crystal & space group & system & lab value & functional & remark & result \\
\hline
ordered Mg0.25Cd0.5Zn0.25Te(010) surface & #8 & 4.6 Å film & - & PW91 & - & ionization energy 5.55 eV \\
Si5Sn & #44 & - & - & PET-OMat-S (machine-learned potential) & - & shear modulus (Hill average) 48.76 GPa; Young's modulus (Hill average) 120.4 GPa; Poisson's ratio (Hill average) 0.234; Vickers hardness (empirical estimate) 7.363 GPa; longitudinal speed of sound in a polycrystal 6.646 km/s; transverse speed of sound in a polycrystal 3.916 km/s \\
ordered MgSe0.4Te0.6 & #12 & neutral Te monovacancy (site 2 of 2), 40-atom cell, from the pure elements & - & DFT-PBE & - & formation energy 2.82 eV \\
GaInS3(010) surface & #8 & 7.6 Å film & - & r2SCAN+D3(BJ) & doubtful: it includes the strain energy of another functional's geometry & surface energy 0.36 J/m² \\
Pb4Se3Te & C2/m & (100) surface, 14.3 Å film & - & revPBE & doubtful: the cells may differ in a second way, such as a distortion that only some of them made, so their differences needn't come from the stated change & ionization energy 5.07 eV \\
KRbSn2O3 & R-3m & neutral Sn vacancy, 28-atom cell & - & DFT-PBEsol & doubtful: the moment doesn't fit the electron count, so bands are partly filled on this k-mesh & calculated widest gap near the Fermi level 1.658 eV; calculated gap between filled and empty levels 0.000 eV \\
MnPdTe2(11-20) surface & #164 & 4.1 Å film & - & DFT-PBEsol & - & surface energy 0.38 J/m² \\
TiMoN2 & P-3m1 & (10-10) surface, 4.9 Å film & - & DFT-PBEsol & - & mean distance to the nearest neighbour 2.032 Å; distance between the film's outermost nuclei 3.645 Å; shortest distance between two atoms 1.951 Å \\
YRh2Si2 & I4/mmm & Au substituting for Rh, 1 in 10 & - & DFT-r2SCAN & - & density of states within about 0.4 eV of the Fermi level 0.442 states/eV per atom \\
δ′-NTi2(110) surface & - & 4.4 Å film & - & DFT-PBEsol & - & surface energy 3.00 J/m² \\
2H-S2W & #194 & 2D sheet, 2 layers & S2W (R3m): ionisation energy = 5.74 eV (film, 1 layer) & vdW-DF2 & - & ionization energy 5.72 eV \\
NbS3SeW & #156 & substitutional Cr on the Nb site, 1 in 4 & - & PBE+D3(BJ) & - & density of states within about 0.4 eV of the Fermi level 0.297 states/eV per atom; spin polarisation near the Fermi level -27.92 %; net spin moment of the cell 2.128 μB; largest spin moment on one atom 1.319 μB \\